Experimentally, KCl (Fm-3m) has an optical gap of 7.8 eV (lowest absorption peak). According to PBE0, B1 KCl has a computed E_g of 7.37 eV. In the lab, bulk Ta (Im-3m) shows a band gap of 0 eV (a metal, no gap). According to HSEsol, the (001) face of Ta in Im-3m, no. 229 (8.2 Å film) has a computed E_g of 0.00 eV. According to PBEsol+D3(BJ), Cs3Ag3AsP in R3m has a computed E_g of 1.51 eV. According to DFT (r2SCAN), In2AlPBi2 in I-4m2 has a computed E_g of 0.00 eV. At the WC level, the (010) face of lithium titanium oxide (Li2TiO3) in C2/c, no. 15 (8.6 Å film) shows a computed E_g of 2.15 eV. At the HISS level, the (100) face of magnesium zinc sulfide (MgZn2S3) in Cmc2_1, no. 36 (11.6 Å film) shows a computed E_g of 4.55 eV. In experiments on GeO2 (rutile, P42/mnm), the optical gap is 5.35 eV (direct-allowed transition). According to hybrid DFT (HSE06), α-cristobalite GeO2 in P41212 has a computed E_g of 5.55 eV. According to hybrid DFT (HSE06), yttrium nickel boride (Y2Ni6B) in Fm-3m, no. 225 has a computed E_g of 0.00 eV. At the hybrid DFT (HSE06) level, a (110) film of intermetallic ZrRhCuIn (about 9 Å thick, with Co for the outermost Cu) shows a computed E_g of 0.00 eV. At the MS-B86bl level, the (10-10) face of intermetallic ZrAu2Al in P6_3/mmc, no. 194 (11.5 Å film) shows a computed E_g of 0.00 eV. According to hybrid DFT (HSE06), the (110) face of iridium nickel germanide (IrNiGe2) in Pmc2_1, no. 26 (9.1 Å film) has a computed E_g of 0.00 eV. According to PBEsol+DMFT, intermetallic MoFePtNi in I-4m2, no. 119 has a computed E_g of 0.00 eV.